{"compound": "tetragonal TiTa₂Si₂", "space_group": "P4/mbm, No. 127", "system": "Ge_Si, 1 out of 12", "method": "r²SCAN", "cell length a [Å]": 6.636, "c [Å]": 3.500, "avg. dopant–NN distance (9 neighbors) [Å]": 2.629, "relative change in volume per atom [%]": 0.478}
{"compound": "tetragonal Cs₂HgSnTe₄", "space_group": "I4̄2m, No. 121", "method": "HSE06", "cell length a [Å]": 9.275, "c [Å]": 7.630, "density ρ [g/cm3]": 5.543, "⟨dNN⟩ [Å]": 3.048, "minimum atomic pair distance r_min [Å]": 2.771}
{"compound": "NiTa₂Se₆", "system": "Bi_Se (site 2 of 3) in a sheet, 1 out of 18", "method": "r²SCAN", "cell length a [Å]": 3.403, "unit cell dimension b [Å]": 18.59, "distance between the outermost atomic planes [Å]": 3.812, "avg. dopant–NN distance (3 neighbors) [Å]": 2.871, "relative variation of the area per atom [%]": -0.006}
{"compound": "Cu2ZnSiSe4", "space_group": "Pmn21", "system": "In substituting for Zn, 1 in 4", "method": "r²SCAN", "cell length a [Å]": 7.916, "unit cell dimension b [Å]": 6.761, "c [Å]": 6.481, "avg. dopant–NN distance (4 neighbors) [Å]": 2.753, "relative change in volume per atom [%]": 2.603}
{"compound": "α-ZnSO₄", "system": "As_O (site 2 of 3), dopant: As, 3.12%", "method": "r²SCAN", "cell length a [Å]": 8.786, "unit cell dimension b [Å]": 6.882, "c [Å]": 4.789, "mean distance between the dopant and the closest atom [Å]": 2.214, "relative change in volume per atom [%]": 6.035}
{"compound": "rhombohedral Ta₈CuN₉", "space_group": "R3m, No. 160", "system": "dopants on mutually distant sites", "method": "r²SCAN", "cell length a [Å]": 9.005, "c [Å]": 17.32, "minimum distance between the two copper atoms [Å]": 5.945}
{"compound": "monoclinic WB₂", "space_group": "C2/m, No. 12", "measured": "WB2 (hexagonal): density = 12.75 g/cm³", "method": "r²SCAN", "cell length a [Å]": 5.219, "unit cell dimension b [Å]": 3.010, "c [Å]": 7.202, "density ρ [g/cm3]": 12.43, "⟨dNN⟩ [Å]": 1.935, "mean separation ⟨d⟩ between tungsten and its 10 closest neighbors [Å]": 2.343}
{"compound": "triclinic ZnTiO₃", "space_group": "P1̄, No. 2", "method": "HSE06", "cell length a [Å]": 5.483, "unit cell dimension b [Å]": 5.483, "c [Å]": 5.783}
{"compound": "tetragonal CaZn₃Al", "space_group": "I4mm, No. 107", "method": "r²SCAN", "cell length a [Å]": 4.246, "c [Å]": 10.58, "density ρ [g/cm3]": 4.585, "⟨dNN⟩ [Å]": 2.660, "minimum atomic pair distance r_min [Å]": 2.501}
{"compound": "HgZn2SeTe2", "space_group": "P3m1", "system": "I substituting for Se (next to 4 Zn), 1 in 6", "method": "r²SCAN", "cell length a [Å]": 4.385, "c [Å]": 21.36, "avg. dopant–NN distance (4 neighbors) [Å]": 2.970, "relative change in volume per atom [%]": 3.108}
{"compound": "trigonal Ba₃ScTi₂O₉", "space_group": "P3̄m1, No. 164", "method": "r²SCAN", "cell length a [Å]": 5.737, "c [Å]": 7.039, "density ρ [g/cm3]": 5.765, "⟨dNN⟩ [Å]": 2.146, "mean separation ⟨d⟩ between barium and its 12 closest neighbors [Å]": 2.871}
{"compound": "pyrite-type PdN₂", "system": "Y_Pd, 1 out of 8", "method": "r²SCAN", "cell length a [Å]": 5.061, "avg. dopant–NN distance (6 neighbors) [Å]": 2.347, "relative change in volume per atom [%]": 1.946}
{"compound": "monoclinic Ga2S3", "space_group": "Cc", "system": "C substituting for S (site 1 of 3), 1 in 24", "method": "r²SCAN", "cell length a [Å]": 11.20, "unit cell dimension b [Å]": 6.421, "c [Å]": 6.979, "avg. dopant–NN distance (3 neighbors) [Å]": 1.959, "relative change in volume per atom [%]": -1.729}
{"compound": "monoclinic Sb₄O₅Br₂", "space_group": "P2₁/c, No. 14", "measured": "a = 6.607, b = 5.143, c = 13.47 Å (single crystal, 293 K, single-crystal X-ray diffraction, on the paper's own axes)", "method": "r²SCAN", "cell length a [Å]": 6.725, "unit cell dimension b [Å]": 5.198, "c [Å]": 13.48}
{"compound": "pyrite PtP₂", "system": "Co_Pt, 1 out of 8", "method": "r²SCAN", "cell length a [Å]": 5.685, "avg. dopant–NN distance (6 neighbors) [Å]": 2.280, "relative change in volume per atom [%]": -1.942}
{"compound": "Ga16RhSe15", "space_group": "P3m1", "method": "r2SCAN+D3(BJ)", "cell length a [Å]": 7.522, "c [Å]": 15.45}
{"compound": "cubic Cs₂VBr₆", "space_group": "Fm3̄m, No. 225", "system": "Se_Br, 1 out of 24", "method": "r²SCAN", "cell length a [Å]": 10.77, "mean distance between the dopant and the closest atom [Å]": 2.173, "relative change in volume per atom [%]": 0.432}
{"compound": "two-layer pseudowollastonite (CaSiO₃)", "space_group": "C2/c, No. 15", "system": "Y_Ca (site 2 of 2), 1 out of 6", "method": "r²SCAN", "cell length a [Å]": 11.82, "unit cell dimension b [Å]": 6.844, "c [Å]": 10.52, "avg. dopant–NN distance (8 neighbors) [Å]": 2.429, "relative change in volume per atom [%]": 0.252}
{"compound": "tetragonal PtAu₂Zn", "space_group": "P4mm, No. 99", "system": "Hg_Zn, 1 out of 8", "method": "r²SCAN", "cell length a [Å]": 2.899, "c [Å]": 7.689, "avg. dopant–NN distance (12 neighbors) [Å]": 2.830, "relative change in volume per atom [%]": 1.622}
{"compound": "HgZnSTe", "space_group": "P2", "system": "Sb substituting for Te (next to 1 Hg and 3 Zn), 16.7% Sb", "method": "r2SCAN+D3(BJ)", "cell length a [Å]": 7.327, "unit cell dimension b [Å]": 4.210, "c [Å]": 9.463, "avg. dopant–NN distance (4 neighbors) [Å]": 2.660, "relative change in volume per atom [%]": -0.020}
{"compound": "monoclinic TiAu₄", "space_group": "C2/m, No. 12", "system": "Ge_Au, 1 out of 24", "method": "r²SCAN", "cell length a [Å]": 9.142, "unit cell dimension b [Å]": 4.060, "c [Å]": 6.423, "avg. dopant–NN distance (12 neighbors) [Å]": 2.893, "relative change in volume per atom [%]": 0.321}
{"compound": "hexagonal LaYSc₆", "space_group": "P6̄m2, No. 187", "system": "Zr_Sc (site 2 of 2), dopant: Zr, 8.33%", "method": "r²SCAN", "cell length a [Å]": 6.859, "c [Å]": 5.348, "avg. dopant–NN distance (12 neighbors) [Å]": 3.357, "relative change in volume per atom [%]": -0.633}
{"compound": "cubic Zr₆AuGa", "space_group": "Pm3̄, No. 200", "system": "Al_Ga, 1 out of 4", "method": "r²SCAN", "cell length a [Å]": 5.500, "avg. dopant–NN distance (12 neighbors) [Å]": 3.084, "relative change in volume per atom [%]": 0.230}
{"compound": "tetragonal Ti₆MoCu", "space_group": "I4/mmm, No. 139", "method": "r²SCAN", "cell length a [Å]": 4.321, "c [Å]": 13.77, "density ρ [g/cm3]": 5.772, "⟨dNN⟩ [Å]": 2.707, "minimum atomic pair distance r_min [Å]": 2.672}
{"compound": "tetragonal SrCuIn₃", "space_group": "I4mm, No. 107", "system": "Fe_Cu, 1 out of 5", "method": "PBEsol", "cell length a [Å]": 4.575, "c [Å]": 11.61, "avg. dopant–NN distance (5 neighbors) [Å]": 2.603, "relative change in volume per atom [%]": 0.474}
{"compound": "monoclinic Ga₄P₂AsSb", "space_group": "Pm, No. 6", "system": "Si_As, 1 out of 4", "method": "r²SCAN", "cell length a [Å]": 6.921, "unit cell dimension b [Å]": 3.986, "c [Å]": 7.000, "avg. dopant–NN distance (4 neighbors) [Å]": 2.386, "relative change in volume per atom [%]": -0.481}
{"compound": "tetragonal Cd₂Sn₂SeS₂Te", "space_group": "P4mm, No. 99", "method": "r²SCAN", "cell length a [Å]": 4.127, "c [Å]": 12.02, "density ρ [g/cm3]": 5.943, "⟨dNN⟩ [Å]": 2.740, "mean separation ⟨d⟩ between selenium and its 6 closest neighbors [Å]": 2.920, "mean separation ⟨d⟩ between sulfur and its 6 closest neighbors [Å]": 2.949}
{"compound": "Ruddlesden-Popper Ba2SnO4", "space_group": "I4/mmm", "system": "Rh substituting for Sn, 1 in 5", "method": "r²SCAN", "cell length a [Å]": 4.141, "c [Å]": 13.26, "avg. dopant–NN distance (6 neighbors) [Å]": 2.030, "relative change in volume per atom [%]": -1.218}
{"compound": "tetragonal PrFeSi", "space_group": "P4/nmm, No. 129", "measured": "a = 4.072, c = 6.927 Å (PbFCl type)", "method": "PBEsol", "cell length a [Å]": 3.988, "c [Å]": 6.591, "density ρ [g/cm3]": 7.125, "⟨dNN⟩ [Å]": 2.503, "minimum atomic pair distance r_min [Å]": 2.304}
{"compound": "trigonal CoPtF₆", "space_group": "P3̄1c, No. 163", "system": "Cr_Co, dopant: Cr, 25%", "method": "r²SCAN", "cell length a [Å]": 4.886, "c [Å]": 9.183, "avg. dopant–NN distance (6 neighbors) [Å]": 1.914, "relative change in volume per atom [%]": 0.090}
{"compound": "monoclinic CdHgSSe", "space_group": "Cm, No. 8", "system": "Br_S (site 1 of 4), 1 out of 8", "method": "r²SCAN", "cell length a [Å]": 28.13, "unit cell dimension b [Å]": 4.309, "c [Å]": 7.445, "avg. dopant–NN distance (4 neighbors) [Å]": 2.962, "relative change in volume per atom [%]": 2.571}
{"compound": "MgYAu2", "space_group": "P63/mmc", "method": "r²SCAN", "cell length a [Å]": 4.636, "c [Å]": 9.042}